Simulation summary

We ran SevenNet-l3i5 (machine-learned potential) on Mo₂Fe [P-3m1, #164] (at 2.5 gigapascals) and found that its volume per atom is 14.0 A^3/atom.
We ran HISS on ScZnGa₅ [P4/mmm, #123] and found that its volume per atom is 17.7 A^3/atom.
We ran HSE12s on HgZnPb₂Bi₄ [I-4, #82] and found that its volume per atom is 38.0 A^3/atom.
When cubic SrGeO₃ is calculated with hybrid DFT (HSE06), the volume per atom is 10.9 A^3/atom. As measured, SrGeO3 (C2/c) has a volume of 15.91 Å³/atom (293 K, diffraction).
We ran DFT (r2SCAN) on CuNO₃ [R-3c, #167] and found that its volume per atom is 9.9 A^3/atom.
When Mo2PdSi3 [Amm2] is calculated with MS1, the volume per atom is 14.0 A^3/atom.
We ran hybrid DFT (HSE06) on ScTaO₄ [C2/c, #15] (under biaxial strain of -3.6% in the (001) plane) and found that its volume per atom is 10.6 A^3/atom.
We ran mBEEF on MnRuAuAl [F-43m, #216] and found that its volume per atom is 14.3 A^3/atom.